| crystal | symmetry | case | functional | remark | result | measured |
|---|---|---|---|---|---|---|
| double perovskite Ca2AlNbO6 | - | - | DFT-PBEsol | - | unit cell dimension a 5.340 Å; unit cell dimension b 5.419 Å; lattice constant c 9.268 Å; unit cell parameter beta 125.04 degrees | a = 5.377, b = 5.416 Å (295 K, neutron powder diffraction, on the paper's own axes) |
| orthorhombic I | Cmce | - | optB88-vdW | - | unit cell dimension a 7.402 Å; unit cell dimension b 4.581 Å; lattice constant c 9.733 Å | a = 7.258, b = 4.783, c = 9.824 Å (293 K, selected crystallographic value, on the paper's own axes) |
| P2 S6 Sn1 | R3 | - | BEEF-vdW | - | atomic volume 25.4 Å3/atom | - |
| BN | F-43m | - | optB86b-vdW | - | calculated bandgap energy 4.52 eV | band gap = 6.4 eV (zincblende, 300 K, indirect) |
| Hg3 Te4 Tl2 | C2/c | on the r2SCAN+rVV10 structure | G0W0@PBE | - | calculated bandgap energy 1.22 eV | optical gap = 0.9 eV (at an unstated temperature) |
| rock-salt SrSe | Fm-3m | - | PBE+D3 | - | atomic volume 30.0 Å3/atom | volume = 30.23 Å³/atom (diffraction) |
| F2 S3 Sn1 Sr2 | Pnma | - | BLYP | - | heat of formation -2.23 eV atom⁻¹ | - |
| TlCl | Pm-3m | - | PET-MAD, harmonic, on a structure that the potential relaxed and DFT didn't | without LO-TO splitting | maximum zone-center phonon frequency (no LO-TO splitting) 49 1/cm | zone-centre TO phonon = 63 cm⁻¹ (infrared reflectivity oscillator fit) |
| Fe1 I2 | P-3m1 | - | optB88-vdW | - | site-resolved spin magnetic moment of Fe 3.41 μ_B | ordered moment = 3.7 μB (for Fe) |
| Ni3 Sn4 | C2/m | - | HSE06, corrected for spin-orbit coupling | - | heat of formation -0.25 eV atom⁻¹ | formation enthalpy = -168 kJ/mol |
| B3 Cd4 O10 Y1 | Cm | - | r²SCANh | - | heat of formation -2.26 eV atom⁻¹ | - |
| half-Heusler GdPdBi | - | - | HSEsol | - | bulk modulus 92 GPa | - |